ordered HfSeTe0.75S0.25 (space group P3m1) | optB88-vdW | average DOS within approximately ±0.4 eV of the Fermi level: 0.169 states/eV per atom
ordered Ti1.5Zr1.5N2 (space group Cm) | PBEsol | average DOS within approximately ±0.4 eV of the Fermi level: 0.618 states/eV per atom
Ni2Pd (space group P-3m1), Co_{Pd} defect, 11.1% Co-doped | PBEsol | average DOS within approximately ±0.4 eV of the Fermi level: 1.450 states/eV per atom | DOS spin polarization near EF: -65.62 % | cell spin magnetic moment: 16.96 μB | highest spin moment of any atom: 1.919 μB
Cu (space group Fm-3m), neutral N interstitial, 27-atom cell | r²SCAN | average DOS within approximately ±0.4 eV of the Fermi level: 0.297 states/eV per atom
FeB-type TiSi (space group Pnma), Ta substituting for Ti, 25% Ta | PBE+SOC | average DOS within approximately ±0.4 eV of the Fermi level: 0.453 states/eV per atom
MoW2NbSe8 (space group Pmm2), Sb_{W} defect (site 2 of 2), 1/4 substitution | PBE+D3(BJ) | average DOS within approximately ±0.4 eV of the Fermi level: 0.261 states/eV per atom
hafnium silicon telluride (space group P4/nmm), I_{Te} defect, 1/8 substitution | PBE+rVV10L | average DOS within approximately ±0.4 eV of the Fermi level: 0.247 states/eV per atom
NbTiSr2O6 (space group P4/mmm) | r²SCAN | average DOS within approximately ±0.4 eV of the Fermi level: 0.217 states/eV per atom
SnGeCSi5 (space group Amm2) | GFN1-xTB (tight binding) (remark: doubtful: it relaxed to a cell whose proportions differ from the given one's by over 8%) | average DOS within approximately ±0.4 eV of the Fermi level: 0.251 states/eV per atom | highest zone-center phonon frequency of the computed cell: 471.6 1/cm | mixing enthalpy with respect to Amm2 SnGe2Si5 and Amm2 SnC2Si5: 86.56 meV per atom
hexagonal Laves phase Mg2Ca, Sc_{Ca} defect, 1/12 substitution | PBEsol | average DOS within approximately ±0.4 eV of the Fermi level: 0.713 states/eV per atom
TiTaC (space group Imma), neutral Ta interstitial, 24-atom cell | PBE+rVV10L | average DOS within approximately ±0.4 eV of the Fermi level: 0.564 states/eV per atom
Al2NiPt (space group I4/mmm), Ga_{Pt} defect, 1/8 substitution | r2SCAN+SOC | average DOS within approximately ±0.4 eV of the Fermi level: 0.343 states/eV per atom
CuNi (space group P-6m2), Co_{Cu} defect, 12.5% Co-doped | LDA | average DOS within approximately ±0.4 eV of the Fermi level: 1.153 states/eV per atom | DOS spin polarization near EF: -37.69 % | cell spin magnetic moment: 3.975 μB | highest spin moment of any atom: 1.589 μB
α-zirconium monosilicide, Nb_{Zr} defect, -0.75% equibiaxial strain parallel to (010), Nb doping level 25% | PBEsol | average DOS within approximately ±0.4 eV of the Fermi level: 0.399 states/eV per atom
ordered Ta0.5Nb0.5N (space group P-3m1), neutral V_{Ta} defect, 32-atom supercell | PBE | average DOS within approximately ±0.4 eV of the Fermi level: 0.241 states/eV per atom
AgPb3 (space group Fm-3m) | r²SCAN | average DOS within approximately ±0.4 eV of the Fermi level: 0.581 states/eV per atom
Sn5Ba (space group P6/mmm) | WC | average DOS within approximately ±0.4 eV of the Fermi level: 0.490 states/eV per atom
Ga2AlN2As (space group P3m1), O substituting for N (next to 1 Al and 3 Ga), 25% O | PBE+SOC | average DOS within approximately ±0.4 eV of the Fermi level: 0.168 states/eV per atom
AlIn2AsSb2 (space group P3m1), Sn_{Sb} defect (next to 1 Al and 3 In), 1/8 substitution | r²SCAN | average DOS within approximately ±0.4 eV of the Fermi level: 0.124 states/eV per atom
iron monoboride (space group Pnma) | r²SCAN | average DOS within approximately ±0.4 eV of the Fermi level: 0.479 states/eV per atom | DOS spin polarization near EF: -42.22 % | highest spin moment of any atom: 2.185 μB; vs measured: ordered moment 1.1 μB (for Fe, 4 K, magnetisation)
VZrHfN3 (space group P-3m1), Ti_{Zr} defect, 16.7% Ti-doped | PBE (remark: doubtful: the cells may differ in a second way, such as a distortion that only some of them made, so their differences needn't come from the stated change) | average DOS within approximately ±0.4 eV of the Fermi level: 0.473 states/eV per atom
Sn6Ge3Si5 (space group P1) | r2SCAN+rVV10 | average DOS within approximately ±0.4 eV of the Fermi level: 0.074 states/eV per atom
AlAgLi2 (space group F-43m), neutral V_{Li} defect (next to 4 Ag and 4 Li), 32-atom supercell | PBE | average DOS within approximately ±0.4 eV of the Fermi level: 0.333 states/eV per atom
ordered Sn0.25Si0.25Ge0.5 (space group P3m1), +2% biaxial strain in the (0001) plane | PBE | average DOS within approximately ±0.4 eV of the Fermi level: 0.097 states/eV per atom
BaPtSb (space group P-6m2), neutral Sb interstitial, 24-atom cell | WC | average DOS within approximately ±0.4 eV of the Fermi level: 0.427 states/eV per atom
rock-salt HfN (space group Fm-3m) | r²SCAN | average DOS within approximately ±0.4 eV of the Fermi level: 0.290 states/eV per atom
NiCo3Si8 (space group Cmmm), neutral Si_{Co} defect (site 2 of 2), 24-atom supercell | PBE | average DOS within approximately ±0.4 eV of the Fermi level: 0.247 states/eV per atom
KNi2Se2 (space group I4/mmm), neutral K vacancy, 25-atom cell | AM05 | average DOS within approximately ±0.4 eV of the Fermi level: 1.134 states/eV per atom
Bi2Se (space group P-3m1), neutral V_{Bi} defect (site 2 of 4), 36-atom supercell | r²SCAN (remark: doubtful) | average DOS within approximately ±0.4 eV of the Fermi level: 0.336 states/eV per atom
4Hb-TaSe2 (space group P63/mmc) | optB86b-vdW (remark: doubtful) | average DOS within approximately ±0.4 eV of the Fermi level: 0.536 states/eV per atom
GaIn2Cu3S3Se3 (space group P31m) | PBE | average DOS within approximately ±0.4 eV of the Fermi level: 0.238 states/eV per atom
ordered W0.25Mo0.75N (space group P-6m2), neutral V_{N} defect (next to 6 Mo), 32-atom supercell | r²SCAN | average DOS within approximately ±0.4 eV of the Fermi level: 0.391 states/eV per atom